DFT results

We ran GFN1-xTB (tight binding) on ordered Mo0.75W0.25S2 (space group #44) (+1.5% biaxial strain in the (010) plane) (remark: doubtful: it relaxed to a cell whose proportions differ from the given one's by over 8%) and found that its computed band gap Eg is 0.78 eV.
We ran DFT-PBE on indium aluminum gallium oxide (In2AlGaO6) (space group #146) (-3% biaxial strain in the (0001) plane, other dimensions held) and found that its computed band gap Eg is 2.36 eV.
We ran DFT-PBEsol on MoSSe (space group #187) (+2.4% biaxial strain in the (0001) plane) and found that its computed band gap Eg is 0.20 eV. Experimentally, MoSSe (Janus 1H monolayer, P3m1) has an optical gap of 1.75 eV (monolayer, 77 K, photoluminescence).
When yttrium nickel borocarbide (space group #139) (-3% uniaxial strain along [001], other dimensions held) is calculated with DFT-PBEsol, the computed band gap Eg is 0.00 eV. When unstrained YNi2B2C (I4/mmm) is measured, the band gap is 0 eV (a metal, no gap).